Computed values

## HgNiO2 (space group R-3m)
GGA-PBEsol results
N(E) within ~0.2 eV of E$_{F}$: 0.495 states/eV per atom
⟨v$_{F}$⟩: 3.076 10⁵ m/s

## CdHgSSe (space group Pmm2), (001) biaxial strain, ε$_{∥}$ = +3.6%, ε$_{⊥}$ = 0
MS2 results
elastic strain energy: 22.42 meV per atom
average in-plane normal stress (+ tensile, − compressive): 3.463 GPa

## A-type Y2O3 (space group P-3m1)
HSE06@PBE results
computed lowest direct bandgap: 6.082 eV
lab value: Y2O3 (Ia-3): band gap = 5.6 eV (approximate)

## YGaAlN$_{3}$ (space group Cm), uniaxial strain ∥ [100]: +3%, transverse dimensions constant
HSE06@PBE results
computed lowest direct bandgap: 3.756 eV

## iron dichloride (FeCl$_{2}$) (space group Pnn2)
SevenNet-0 (machine-learned potential) results
remark: doubtful: it relaxed to a cell whose proportions differ from the given one's by over 8%
enthalpy of formation: -0.71 eV per atom
lab value: FeCl2 (trigonal, R-3m): formation enthalpy = -342 kJ/mol

## RbNaHI (space group P4mm)
DFT-LDA results
effective mass of electrons: 0.41 m_e

## NaNO2 (space group Imm2), +1.6% uniaxial strain along [001]
GGA-PBEsol results
maximum distance from O to its first-shell neighbors: 1.267 Å
avg. transverse strain ε$_{T}$: -0.301 %

## Ge$_{3}$Si (space group P3m1)
GGA-PBE results
average volume per atom: 22.9 A^3/atom

## Pb2Si3C4Ge (space group P3m1), +0.75% biaxial strain in the (0001) plane
r2SCAN+rVV10 results
N(E) within ~0.2 eV of E$_{F}$: 0.150 states/eV per atom

## α-nickel sulphide (space group P6$_{3}$/mmc), (11$\bar{2}$0) plane strained biaxially by -1.2%
PET-OMat-S (machine-learned potential) results
remark: without LO-TO splitting
highest-frequency Γ mode without LO–TO splitting: 278 cm⁻¹
lab value: unstrained NiS (R3m): highest zone-centre phonon = 370 cm⁻¹ (Raman)

## LiHg$_{5}$O$_{3}$F$_{5}$ (space group R3m)
SevenNet-0 (machine-learned potential) results
average volume per atom: 16.2 A^3/atom

## CuAgCl$_{2}$ (space group P$\bar{4}$m2), P = 1 GPa
GGA-PBEsol results
average volume per atom: 21.1 A^3/atom

## hafnium(IV) sulfide (HfS$_{2}$), 2D sheet
GGA-PBEsol results
average two-dimensional elastic modulus E$_{2D}$: 80.86 N/m

## SrPtBi (space group P$\bar{6}$m2), P = 2 GPa
GGA-PBEsol results
cell parameter a: 4.712 Å
cell parameter along the c axis: 4.004 Å
ρ$_{calc}$: 10.60 g/cm³
average nearest-neighbour interatomic distance: 2.940 Å
mean bond length between the Sr site and its 12 nearest neighbours: 3.378 Å

## InAlP$_{2}$ (space group R3m), uniaxial strain ε = -1.2% along [11$\bar{2}$0]
DFT-LDA results
computed lowest direct bandgap: 1.375 eV
lab value: Al0.5In0.5P (alloy, F-43m): smallest direct gap = 2.69 eV (film, 5 K)

## PbTi$_{2}$SnSe$_{6}$ (space group P4/mmm)
rSCAN results
remark: doubtful: it includes the strain energy of another functional's geometry
enthalpy of formation: -0.63 eV per atom